[PBEsol] InScN2 (space group R3m), +1.6% equibiaxial strain in (0001): bulk modulus = 129 GPa
[PBEsol] dolomite MgCaC2O6 (space group R-3), P = 8 GPa: bulk modulus = 133 GPa; vs expt.: MgCaC2O6 (R-3) at ambient pressure: bulk modulus = 94 GPa (single crystal, single-crystal X-ray compression)
[LDA] AlCuAg (space group P3m1): bulk modulus = 130 GPa
[PBEsol] Au5Cd (space group F-43m): bulk modulus = 137 GPa